Formula	Space group	Case	Theory	Remark	Result	experimental value
Ag₂ZnSnS₃Te	P1	-	MGGAC	-	calculated widest gap near the Fermi level 0.859 eV; calculated gap between filled and empty levels 0.859 eV	-
SrSnF₆	P312	Pb at the Sn position (Pb(Sn)), 1 out of 6	DFT-HSE06	-	calculated widest gap near the Fermi level 6.618 eV; calculated gap between filled and empty levels 6.618 eV	-
In2Al2PAs3	P-4m2	Si substituting for P, 1 in 4	DFT-HSE06	-	calculated widest gap near the Fermi level 1.217 eV; calculated gap between filled and empty levels 0.000 eV; largest spin moment on one atom 0.144 μB	-
MoZnInF₆	P312	-	DFT-r2SCAN	-	calculated widest gap near the Fermi level 2.634 eV; calculated gap between filled and empty levels 2.634 eV	-
Na₂UO₄ (sodium monouranate)	Pbam	N at the O position (N(O)) (5-fold site), doped with 3.12% nitrogen	DFT-r2SCAN	-	calculated widest gap near the Fermi level 1.207 eV; calculated gap between filled and empty levels 0.887 eV	-
stishovite (SiO2)	P42/mnm	-	B3LYP	-	calculated widest gap near the Fermi level 8.152 eV; calculated gap between filled and empty levels 8.152 eV	optical gap 8.75 eV (single crystal, 290 K, optical absorption threshold)
Ga₅N₂As₃	C2	neutral O in an interstitial position (Oᵢ), 30-atom host supercell	r2SCAN+D3(BJ)	-	calculated widest gap near the Fermi level 0.990 eV; calculated gap between filled and empty levels 0.990 eV	-
RaB₂PbO₆	R-3	Si at the B position (Si(B)), 1 out of 8	DFT-HSE06	-	calculated widest gap near the Fermi level 2.247 eV; calculated gap between filled and empty levels 1.067 eV; net spin moment of the cell 1 μB; largest spin moment on one atom 0.187 μB	-
YSc₅InN₇	R3m	-	HLE17	-	calculated widest gap near the Fermi level 0.742 eV; calculated gap between filled and empty levels 0.742 eV	-
Cd3HgTe4	Amm2	In substituting for Hg, 1 in 4	DFT-HSE06	-	calculated widest gap near the Fermi level 0.813 eV; calculated gap between filled and empty levels 0.000 eV	Cd0.75Hg0.25Te (alloy, F-43m): optical gap 1.03 eV (film, electrodeposited, annealed at 300 C, optical absorption)
Rb₂SnAs₂	Ibam	Ga at the Sn position (Ga(Sn)), doped with 10% gallium	B1WC	doubtful: the cells may be in different spin or electronic states, so their differences needn't come from the stated change	calculated widest gap near the Fermi level 1.102 eV	-
α-copper gallium oxide	-	-	DFT-r2SCAN	-	calculated widest gap near the Fermi level 1.303 eV; calculated gap between filled and empty levels 1.303 eV	band gap 2.55 eV (powder, optical absorption)
ordered In₀.₁₂₅Ga₀.₈₇₅As₀.₁₂₅P₀.₈₇₅	Pm	mid pair	DFT-HSE06	-	calculated widest gap near the Fermi level 2.023 eV; calculated gap between filled and empty levels 2.023 eV	-
ordered Ga₀.₃₇₅Al₀.₆₂₅P₀.₂₅As₀.₇₅	R3m	neutral H in an interstitial position (Hᵢ), 48-atom host supercell	DFT-HSE06	-	calculated widest gap near the Fermi level 1.089 eV; calculated gap between filled and empty levels 0.000 eV	-
weberite Na₂NiGaF₇	-	Pb at the Na position (Pb(Na)) (site 1 of 2), 1 out of 8	DD-RSH-CAM	not the ground state; doubtful: the moment doesn't fit the electron count, so bands are partly filled on this k-mesh	calculated widest gap near the Fermi level 8.394 eV; calculated gap between filled and empty levels 0.000 eV; net spin moment of the cell 8 μB; largest spin moment on one atom 1.888 μB	-
SrAgBiSe₃	P2₁/m	neutral Se-site vacancy (V(Se)) (next to 1 Ag, 2 Bi and 3 Sr), 24-atom host supercell	DFT-HSE06	-	calculated widest gap near the Fermi level 1.605 eV; calculated gap between filled and empty levels 1.605 eV	-